DFT results

YBr₂Cl (space group P1) by PET-OMat-S+D3(BJ) (machine-learned potential) => Hill shear modulus 5.81 GPa, E_Hill 14.92 GPa, ν (Hill average) 0.284
cubic antiperovskite Ba₃SnN by PET-OMAD-S (machine-learned potential) => Hill shear modulus 14.14 GPa, E_Hill 37.18 GPa, second-order elastic constant C11 46.04 GPa, second-order elastic constant C12 27.21 GPa, second-order elastic constant C44 18.57 GPa, ν (Hill average) 0.315
NaAlS₂ (space group C2/c) by DFT-PBEsol => Hill shear modulus 15.38 GPa, E_Hill 38.01 GPa, highest Gamma-point phonon wavenumber of the calculated cell 497.4 1/cm, ν (Hill average) 0.235, longitudinal sound velocity vl (polycrystalline) 4.471 km s⁻¹, polycrystalline transverse sound velocity 2.631 km s⁻¹
Lu₂ZrO₅ (space group C2/c) by SevenNet-l3i5 (machine-learned potential) => Hill shear modulus 62.93 GPa, E_Hill 166.3 GPa, ν (Hill average) 0.322, longitudinal sound velocity vl (polycrystalline) 5.554 km s⁻¹, polycrystalline transverse sound velocity 2.848 km s⁻¹, Debye characteristic temperature from elastic data 394.6 K
marcasite iron ditelluride, under 3 GPa pressure by PET-OMAD-S (machine-learned potential) => Hill shear modulus 70.70 GPa, E_Hill 176.5 GPa, ν (Hill average) 0.248, longitudinal sound velocity vl (polycrystalline) 4.957 km s⁻¹, polycrystalline transverse sound velocity 2.869 km s⁻¹, Debye characteristic temperature from elastic data 349.0 K
Ga3Al3P4As2 (space group Pmm2) by PET-MAD-S 1.6 (machine-learned potential) => Hill shear modulus 45.47 GPa, E_Hill 113.1 GPa, ν (Hill average) 0.244, empirical Vickers hardness estimate 6.866 GPa, longitudinal sound velocity vl (polycrystalline) 6.037 km s⁻¹, polycrystalline transverse sound velocity 3.513 km s⁻¹
SrAl₂S₂Se₂ (space group Cccm) by PET-MAD-S 1.6+D3(BJ) (machine-learned potential) => Hill shear modulus 24.93 GPa, E_Hill 62.04 GPa, ν (Hill average) 0.244, longitudinal sound velocity vl (polycrystalline) 4.604 km s⁻¹, polycrystalline transverse sound velocity 2.678 km s⁻¹, Debye characteristic temperature from elastic data 303.2 K
Co₄Pt₂Ni₂AlSi₃ (space group Fmm2) by PET-OMat-S (machine-learned potential) => Hill shear modulus 53.96 GPa, E_Hill 146.4 GPa, highest Gamma-point phonon wavenumber of the calculated cell 421.6 1/cm, ΔE_mix vs. P-4m2 Co₂PtNiSi₂ and P-4m2 Co₂PtNiAl₂ -8.101 meV atom⁻¹, ν (Hill average) 0.356, longitudinal sound velocity vl (polycrystalline) 5.241 km s⁻¹
TiSiC₂ (space group P-4m2) by PET-OMat-S (machine-learned potential) => Hill shear modulus 48.83 GPa, E_Hill 133.8 GPa, second-order elastic constant C11 327.8 GPa, second-order elastic constant C12 49.65 GPa, second-order elastic constant C13 128.1 GPa, second-order elastic constant C33 286.4 GPa
MnNi₅ (space group Cmmm) by MACE-MPA-0 (machine-learned potential) => Hill shear modulus 91.12 GPa, E_Hill 234.6 GPa, ν (Hill average) 0.287, longitudinal sound velocity vl (polycrystalline) 5.969 km s⁻¹, polycrystalline transverse sound velocity 3.262 km s⁻¹, Debye characteristic temperature from elastic data 483.2 K
lutetium oxysulfide (space group P6₃/mmc) by PET-OMat-S+D3(BJ) (machine-learned potential) => Hill shear modulus 72.87 GPa, E_Hill 185.9 GPa, second-order elastic constant C11 231.2 GPa, second-order elastic constant C12 108.7 GPa, second-order elastic constant C13 81.93 GPa, second-order elastic constant C33 237.9 GPa
Al4N2AsSb (space group Pmm2) by PET-OMAD-S (machine-learned potential) (remark: doubtful: it relaxed to a cell whose proportions differ from the given one's by over 8%) => Hill shear modulus 36.49 GPa, E_Hill 95.79 GPa, ν (Hill average) 0.312, longitudinal sound velocity vl (polycrystalline) 5.668 km s⁻¹, polycrystalline transverse sound velocity 2.960 km s⁻¹, Debye characteristic temperature from elastic data 386.7 K
LuAgSSe (space group R-3m) by DFT-PBEsol => Hill shear modulus 18.71 GPa, E_Hill 51.74 GPa, second-order elastic constant C11 92.80 GPa, second-order elastic constant C12 72.70 GPa, second-order elastic constant C13 57.43 GPa
indium nitride by DFT-r2SCAN => Hill shear modulus 56.81 GPa, E_Hill 150.1 GPa, second-order elastic constant C11 223.2 GPa, second-order elastic constant C12 109.9 GPa, second-order elastic constant C13 90.49 GPa, second-order elastic constant C33 228.7 GPa; vs experimental value: C12 104 GPa (298 K); InN (P63mc): C11 225 GPa (film, grazing-incidence inelastic x-ray scattering), C13 108 GPa (film, grazing-incidence inelastic x-ray scattering), C33 265 GPa (film, grazing-incidence inelastic x-ray scattering)
CaLaNi (space group I4mm) by MACE-MPA-0 (machine-learned potential) => Hill shear modulus 13.50 GPa, E_Hill 35.16 GPa, second-order elastic constant C11 66.22 GPa, second-order elastic constant C12 11.68 GPa, second-order elastic constant C13 14.89 GPa, second-order elastic constant C33 52.45 GPa
Sc3S4 (space group C2/m) by SevenNet-l3i5 (machine-learned potential) => Hill shear modulus 35.03 GPa, E_Hill 87.42 GPa, ν (Hill average) 0.248, longitudinal sound velocity vl (polycrystalline) 5.855 km s⁻¹, polycrystalline transverse sound velocity 3.390 km s⁻¹, Debye characteristic temperature from elastic data 409.5 K